Computed values

Formula	Symmetry	Functional	Mean atomic volume [Å3/atom]	experiment
U₃NbC₄	Pm3̄m, No. 221	optB86b-vdW	14	-
GdMoO₅	P2₁/c, No. 14	r2SCAN	15	-
Mg₈V₅O₁₆	P1̄, No. 2	r2SCAN	10	-
Lu₂TlC	P6₃/mmc, No. 194	r2SCAN	21	-
NiTi₄V₇O₂₈	R3, No. 146	HSEsol	15	-
Cu2ZnSnS4	I-42m	r2SCAN	20	Cu2ZnSnS4 (I-4): volume 20.02 Å³/atom (293 K, diffraction)
Cu₃As	Pm3̄m, No. 221	r2SCAN	13	Cu3As (P-3c1): volume 13.48 Å³/atom (diffraction)
HfTi7V16O56	R-3	r2SCAN	16	-
α-TiNBr	-	r2SCAN+D4	18	volume 18.26 Å³/atom (diffraction)
HfBi₂	Pnnm, No. 58	r2SCAN+rVV10	26	-
CaZnGeO₄	Pnma, No. 62	r2SCAN+U	13	-
Zr₂N	Pmmn, No. 59	r2SCAN	16	-
VP4	C2/c	HSEsol	16	-
Ca₂HfO₄	Pbca, No. 61	r2SCAN	14	-
PtBi₃	Im3̄, No. 204	r2SCAN	30	-
YBiRu₂O₇	Imma, No. 74	r2SCAN	12	-
Na2UO2(BO3)	Cmcm	HSE06	13	-
V₃MnIr₄	Cmmm, No. 65	r2SCAN	14	-
CuHg2GaSe4	I-4	r2SCAN+rVV10	25	-
Y6Pd2Zn	Immm	PBEsol	25	-
BaSrCaSeO₆	F4̄3m, No. 216	r2SCAN	13	-
Hf₈C₅	R3̄m, No. 166	r2SCAN	15	-
Ga₄GeSb₂Te	I4̄2m, No. 121	r2SCAN	28	-
Mg3Al14O24	Cm	r2SCAN	9	-